DFT results

Compound & Space group & Theory & Volume [Å³/atom] & measured \\
\hline
Ba$_{3}$Pt$_{2}$ & P-3m1 & r²SCAN & 33.7 & - \\
LiMn$_{3}$Ti$_{2}$O$_{10}$ & P1 & r2SCAN+U & 11.2 & - \\
CoRh$_{5}$Ir$_{6}$ & Immm & r²SCAN & 13.8 & - \\
Y$_{6}$CoZn & I4/mmm & r²SCAN & 27.6 & - \\
K$_{7}$SrGd$_{2}$B$_{15}$O$_{30}$ & R32 & r²SCAN & 14.1 & volume 13.99 Å³/atom (296 K, diffraction) \\
NaLi$_{2}$NpS$_{4}$ & I-4m2 & r²SCAN & 19.9 & - \\
PdPt$_{12}$Zn$_{3}$ & P4/mmm & r²SCAN & 14.9 & - \\
U$_{2}$N$_{2}$Po & I4/mmm & r²SCAN & 20.2 & - \\
Mg$_{3}$GaBi$_{2}$ & C2/m & r2SCAN+rVV10 & 24.2 & - \\
Tl2CdZnBr6 & P1 & r2SCAN+rVV10 & 31.7 & - \\
Rb2ReI4Br2 & C2/m & r2SCAN+rVV10 & 36.8 & - \\
Sr$_{2}$MgPuO$_{6}$ & P2$_{1}$/c & r2SCAN+U & 13.6 & - \\